formula & space group & case & measured & method & result \\
\hline
TaWMo & I4mm & substitutional Nb on the Ta site ($\mathrm{Nb_{Ta}}$), 1/9 substitution & - & DFT-r2SCAN & lattice constant a 3.195 Å; lattice constant c 9.658 Å; mean distance from the doped site to its 14 nearest neighbours 2.968 Å; change in volume per atom 0.051 % \\
Mo4SSe3Te4 & P3m1 & Br substituting for Te (site 4 of 4), 1 in 12 & - & r2SCAN+rVV10 & lattice constant a 3.394 Å; lattice constant c 27.01 Å; mean distance from the doped site to its 3 nearest neighbours 2.607 Å; change in volume per atom -0.699 % \\
B2 NiAl & Pm-3m & Ga substituting for Al, 1 in 16 & - & DFT-PBEsol & lattice constant a 2.863 Å; mean distance from the doped site to its 8 nearest neighbours 2.481 Å; change in volume per atom 0.072 % \\
HfZr$_{2}$N$_{3}$ & Pmmn & - & - & DFT-PBE & lattice constant a 3.231 Å; lattice constant b 4.575 Å; lattice constant c 9.726 Å \\
monoclinic IrNa$_{2}$O$_{3}$ & C2/m & substitutional Bi on the Ir site, Bi doping level: 16.7% & - & DFT-PBE & lattice constant a 5.617 Å; lattice constant b 9.697 Å; lattice constant c 5.689 Å; mean distance from the doped site to its 6 nearest neighbours 2.269 Å; change in volume per atom 3.440 % \\
Hf2InC MAX phase & P63/mmc & Ag substituting for In, 1 in 8 & - & DFT-PBEsol & lattice constant a 3.276 Å; lattice constant c 14.73 Å; mean distance from the doped site to its 12 nearest neighbours 3.184 Å; change in volume per atom -0.423 % \\
M-YTaO$_{4}$ & - & substitutional Ti on the Y site ($\mathrm{Ti_{Y}}$), 12.5% Ti doping & - & DFT-PBE & lattice constant a 6.975 Å; lattice constant b 11.02 Å; lattice constant c 5.066 Å; mean distance from the doped site to its 8 nearest neighbours 2.279 Å; change in volume per atom -1.724 % \\
Sn$_{6}$C$_{5}$Ge & P3m1 & substitutional N on the C site ($\mathrm{N_{C}}$) (site 2 of 5), 6.67% N doping & - & rev-vdW-DF2 & lattice constant a 3.660 Å; lattice constant c 18.73 Å; mean distance from the doped site to its 4 nearest neighbours 2.237 Å; change in volume per atom 0.462 % \\
Mo3ReS6Se2 & Cm & Cl substituting for S (site 1 of 6), 16.7% Cl & - & PBE+D3(BJ) & lattice constant a 25.66 Å; lattice constant b 3.147 Å; lattice constant c 5.478 Å; mean distance from the doped site to its 3 nearest neighbours 2.723 Å; change in volume per atom 1.853 % \\
WSSe & P-6m2 & - & - & PBE+D3(BJ) & lattice constant a 3.215 Å; lattice constant c 12.47 Å \\
ordered Bi$_{2}$S$_{1.5}$Te$_{1.5}$ & P$\bar{1}$ & - & - & PBE+D3(BJ) & lattice constant a 4.200 Å; lattice constant b 7.278 Å; lattice constant c 10.00 Å \\
TaSi$_{5}$C$_{6}$ & P3m1 & substitutional B on the C site ($\mathrm{B_{C}}$) (site 3 of 6), 1/24 substitution & - & DFT-PBE & lattice constant a 3.147 Å; lattice constant c 15.74 Å; mean distance from the doped site to its 4 nearest neighbours 1.941 Å; change in volume per atom 0.924 % \\
In$_{3}$Ga$_{3}$As$_{2}$Sb$_{4}$ & Cm & - & - & DFT-PBE & lattice constant a 14.64 Å; lattice constant b 4.436 Å; lattice constant c 12.59 Å; density 5.336 g/cm³; mean distance to the nearest neighbour 2.642 Å; β of the conventional cell 115.0 ° \\
Zn$_{6}$S$_{5}$Se & P3m1 & - & - & DFT-r2SCAN & lattice constant a 3.837 Å; lattice constant c 18.90 Å \\
AlB2-type MoB$_{2}$ & - & - & a = 3.05, c = 3.11 Å (C32), density 7.78 g/cm³ (hexagonal, theoretical density) & DFT-PBEsol & lattice constant a 3.018 Å; lattice constant c 3.281 Å; density 7.544 g/cm³; mean distance to the nearest neighbour 1.959 Å; mean distance from Mo to its 12 nearest neighbours 2.393 Å \\
Zr$_{2}$TiN$_{3}$ & P$\bar{3}$m1 & - & - & DFT-PBEsol & lattice constant a 3.150 Å; lattice constant c 7.673 Å \\
Ni$_{2}$TlS$_{2}$ & I4/mmm & - & a = 3.792, c = 12.77 Å (diffraction) & DFT-PBEsol & lattice constant a 3.717 Å; lattice constant c 12.54 Å; density 7.396 g/cm³; mean distance to the nearest neighbour 2.426 Å; shortest distance between two atoms 2.218 Å \\
Pd$_{3}$In & - & (100) film, ~8 Å thick ({110} of the parent tetragonal lattice) & - & DFT-PBEsol & lattice constant a 4.085 Å; lattice constant b 7.495 Å; mean distance to the nearest neighbour 2.726 Å; height between the outermost atoms 6.144 Å \\
layered perovskite Cs$_{3}$Sb$_{2}$Br$_{9}$ & - & - & a = 7.902, c = 9.712 Å (layered vacancy-ordered perovskite, 300 K, powder XRD) & DFT-PBE & lattice constant a 8.151 Å; lattice constant c 9.954 Å \\
HfZrTi2O8 & Imm2 & Nb substituting for Ti (site 1 of 2), 1 in 6 & - & DFT-PBE & lattice constant a 6.745 Å; lattice constant b 6.784 Å; lattice constant c 6.251 Å; mean distance from the doped site to its 6 nearest neighbours 2.012 Å; change in volume per atom 1.137 % \\
CuSn3O4 & P4mm & Al substituting for Sn (site 1 of 3), 16.7% Al & - & rev-vdW-DF2 & lattice constant a 3.866 Å; lattice constant c 8.678 Å; mean distance from the doped site to its 4 nearest neighbours 1.851 Å; change in volume per atom -3.225 % \\
ThWB4 & Cmmm & Ta substituting for W, 1 in 4 & - & DFT-r2SCAN & lattice constant a 7.532 Å; lattice constant b 9.675 Å; lattice constant c 3.775 Å; mean distance from the doped site to its 11 nearest neighbours 2.464 Å; change in volume per atom 0.825 % \\
Hf3TaNb2N6 & P3m1 & V substituting for Hf (site 1 of 3), 1 in 12 & - & DFT (LDA) & lattice constant a 2.998 Å; lattice constant c 16.29 Å; mean distance from the doped site to its 6 nearest neighbours 2.153 Å; change in volume per atom -1.064 % \\
ZrSnSSe$_{3}$ & Cm & - & - & PBE+D3(BJ) & lattice constant a 13.63 Å; lattice constant b 3.728 Å; lattice constant c 6.613 Å; density 5.388 g/cm³; mean distance to the nearest neighbour 2.624 Å; β of the conventional cell 118.5 ° \\